Simulation summary

At the r²SCAN level, ScPaCa₂P₄ (space group #10) shows a calculated E_g^dir of 0.61 eV and a calculated band-gap energy (incl. SOC) of 0.56 eV.
According to HSE06, melilite-type Be₂Y₂GeO₇ has a calculated E_g^dir of 6.44 eV and a calculated band-gap energy (incl. SOC) of 6.42 eV.
At the HSE06 level, MgBaPF (space group #129) shows a calculated E_g^dir of 2.46 eV and a calculated band-gap energy (incl. SOC) of 2.43 eV.
At the HSE06 level, C₂₈H₂₂Ag₂Cl₂O₈ (space group #2) shows a calculated E_g^dir of 2.62 eV and a calculated band-gap energy (incl. SOC) of 2.62 eV.
At the HSE06 level, FeCs₂Se₂ (space group #72) shows a calculated E_g^dir of 2.63 eV.
At the HSE06 level, RuMnNa₂O₆ (space group #14) shows a calculated E_g^dir of 0.78 eV.
According to HSE06, CsNa₂Be₆B₅O₁₅ (space group #5) has a calculated E_g^dir of 6.19 eV and a calculated band-gap energy (incl. SOC) of 6.19 eV.
At the HSE06 level, K₃B₅O₁₀H₂ (space group #43) shows a calculated E_g^dir of 6.70 eV and a calculated band-gap energy (incl. SOC) of 6.69 eV.
At the r²SCAN+U level, YMn2AlO2(BO3)2 (space group Pc) shows a calculated E_g^dir of 3.26 eV.
According to HSE06, Mn₄MgO₄F₆ (space group #1) has a calculated E_g^dir of 3.56 eV.
At the HSE06 level, RaCs₂Br₄ (space group #122) shows a calculated E_g^dir of 5.34 eV, a calculated band-gap energy (incl. SOC) of 5.19 eV and a calculated min. direct gap (incl. SOC) of 5.19 eV.
According to HSE06, ZrMn₂Se₄ (space group #91) has a calculated E_g^dir of 1.04 eV.
At the HSE06 level, Cs3Tl3GeBr8 (space group R-3m) shows a calculated E_g^dir of 3.80 eV, a calculated band-gap energy (incl. SOC) of 3.62 eV and a calculated min. direct gap (incl. SOC) of 3.65 eV.
According to HSE06, TaCoSrO₅ (space group #15) has a calculated E_g^dir of 2.98 eV and a calculated band-gap energy (incl. SOC) of 2.90 eV.
At the HSE06 level, PuInTl₂Cl₈ (space group #10) shows a calculated E_g^dir of 3.27 eV.
According to r²SCAN, K₄TeO₅ (space group #79) has a calculated E_g^dir of 2.39 eV and a calculated band-gap energy (incl. SOC) of 2.35 eV.
According to HSE06, DyPN₂ (space group #59) (remark: 4f levels left out) has a calculated E_g^dir of 2.93 eV.
According to HSE06, KAsBrF₃ (space group #2) has a calculated E_g^dir of 5.20 eV and a calculated band-gap energy (incl. SOC) of 5.04 eV.
According to HSE06, Ba2In2O5 (space group C2/m) has a calculated E_g^dir of 3.28 eV and a calculated band-gap energy (incl. SOC) of 3.17 eV. As measured, Ba2In2O5 (Ima2) has an optical gap of 2.94 eV (at an unstated temperature, by diffuse reflectance spectroscopy, on a polycrystal).
According to HSE06, CeKRb₂Cl₆ (space group #14) has a calculated E_g^dir of 4.87 eV.
According to HSE06, DyPmK₂S₄ (space group #10) (remark: 4f levels left out) has a calculated E_g^dir of 3.14 eV.
At the r²SCAN level, Ac₂InS₅H (space group #36) shows a calculated E_g^dir of 1.87 eV and a calculated band-gap energy (incl. SOC) of 1.86 eV.
According to HSE06, discandium trisulfide (Sc₂S₃) (space group #12) has a calculated E_g^dir of 2.52 eV and a calculated band-gap energy (incl. SOC) of 1.89 eV. In the lab, Sc2S3 (Fddd) shows an optical gap of 2.53 eV (at an unstated temperature, by diffuse reflectance, on a powder) and a band gap of 2.53 eV (powder, diffuse reflection spectroscopy).
According to r²SCAN, Li3Ag3P2S8 (space group P1) has a calculated E_g^dir of 2.56 eV.
According to HSE06, CaBi2O6 (space group P42/mnm) has a calculated E_g^dir of 0.94 eV, a calculated band-gap energy (incl. SOC) of 0.99 eV and a calculated min. direct gap (incl. SOC) of 0.99 eV.
At the HSE06 level, Li3MnAl2O6 (space group P-1) shows a calculated E_g^dir of 3.68 eV.
According to r²SCAN+rVV10, RbLiThCl6 (space group P-31c) has a calculated E_g^dir of 5.36 eV and a calculated band-gap energy (incl. SOC) of 5.26 eV.
According to HSE06, CaTe2 (space group Pa-3) has a calculated E_g^dir of 2.64 eV, a calculated band-gap energy (incl. SOC) of 2.47 eV and a calculated min. direct gap (incl. SOC) of 2.47 eV.
According to HSE06, LiTl3Pa2Te6 (space group C2/m) has a calculated E_g^dir of 1.83 eV.
According to GW (G0W0@r²SCAN), MoBi₂O₆ (space group #64) has a calculated E_g^dir of 1.09 eV, a QP weight at the VBM of 0.72, a quasiparticle weight at the conduction band minimum of 0.75, a calculated band-gap energy (incl. SOC) of 1.07 eV and a calculated min. direct gap (incl. SOC) of 1.07 eV. In experiments on MoBi2O6 (Pca21), the band gap is 2.68 eV (powder, UV-visible absorption edge).
According to HSE06, PaPtKSe₃ (space group #63) has a calculated E_g^dir of 1.29 eV, a calculated band-gap energy (incl. SOC) of 1.14 eV and a calculated min. direct gap (incl. SOC) of 1.18 eV.
At the HSE06 level, Ni(NH₂SO₃)₂·4H₂O (space group #2) shows a calculated E_g^dir of 6.47 eV.